DFT results

MgHfN2 (R-3m) by r²SCAN+rVV10 => enthalpy of formation -1.75 eV/atom
V2AlC MAX phase by r2SCAN => enthalpy of formation -0.59 eV/atom; vs experiment: formation enthalpy = -188.3 kJ/mol (298 K, from measured equilibrium temperature)
tetragonal La2Pd2O5 (P42/m) by HSE06 => enthalpy of formation -2.28 eV/atom
rhombohedral CaAl2As2 (R-3m) by HSE06+D3 => enthalpy of formation -0.78 eV/atom
tetragonal MgNiO2 (I41/amd) by r²SCAN+U => enthalpy of formation -2.15 eV/atom
tetragonal Cu2ZnTiSe4 (I-42m) by r2SCAN => enthalpy of formation -0.71 eV/atom
trigonal Y3N2S (P-3m1) by PBEsol => enthalpy of formation -1.96 eV/atom
orthorhombic Cs2MgCdAu2Te4 (C222) by r²SCANh => enthalpy of formation -0.86 eV/atom
rhombohedral HfTi4InGaC3 (R3m) by r2SCAN => enthalpy of formation -0.87 eV/atom
cubic Mn3Al (Pm-3m) by r2SCAN => enthalpy of formation -0.14 eV/atom
tetragonal AgGa2AsS2 (P-4m2) by HSEsol => enthalpy of formation -0.54 eV/atom
cubic Co2TaAl (Fm-3m) by r2SCAN => enthalpy of formation -0.50 eV/atom
orthorhombic Fe2ZnAl3 (Amm2), non-spin-polarized by r2SCAN => enthalpy of formation -0.07 eV/atom
RuAl2 (P63/mmc) by HSE06+D3 => enthalpy of formation -0.27 eV/atom
Ti3O5 (C2/m) by r²SCAN+U => enthalpy of formation -3.18 eV/atom; vs experiment: Ti3O5 (β): formation enthalpy = -585 kcal/mol (298 K)
triclinic YTiRuO6 (P1) by r2SCAN => enthalpy of formation -2.62 eV/atom
orthorhombic Si6As (Pnma) by r2SCAN => enthalpy of formation 0.09 eV/atom
orthorhombic Ta4SiAs3 (Pmm2) by r²SCAN+rVV10 => enthalpy of formation -0.54 eV/atom
orthorhombic FePt3O6 (Cmmm) by r²SCAN+U => enthalpy of formation -0.92 eV/atom
orthorhombic MgSb2 (Pna21) by r²SCAN+rVV10 => enthalpy of formation -0.18 eV/atom
orthorhombic Al2O3 (Pmc21) by r2SCAN => enthalpy of formation -3.24 eV/atom; vs experiment: Al2O3 (α, R-3c): formation enthalpy = -1675 kJ/mol (298 K)
orthorhombic Ti3MoC3 (Cmcm) by r²SCAN+rVV10 => enthalpy of formation -0.79 eV/atom
monoclinic Zn3Te2S (Cc) by r²SCANh => enthalpy of formation -0.72 eV/atom
monoclinic Rb3Ag2GaS4 (P21/c) by r²SCAN+rVV10 => enthalpy of formation -0.96 eV/atom
tetragonal LiPdCrO4 (P4122) by r²SCAN+U => enthalpy of formation -1.68 eV/atom
trigonal Li2Ag4Te3 (P-3m1) by r²SCAN+D4 => enthalpy of formation -0.42 eV/atom
trigonal ScAsS (P-3m1) by r2SCAN => enthalpy of formation -1.15 eV/atom
orthorhombic LiBiS2 (Cmcm) by HSEsol => enthalpy of formation -0.78 eV/atom
triclinic MoNO2F5 (P1) by r²SCAN+rVV10 => enthalpy of formation -1.96 eV/atom
YbW4C4 (I4/m) by r2SCAN => enthalpy of formation -0.16 eV/atom
monoclinic MnAl6C5 (P2/c) by r2SCAN => enthalpy of formation -0.12 eV/atom
monoclinic Hf4Ni4Ga2SbAs (C2) by r2SCAN => enthalpy of formation -0.76 eV/atom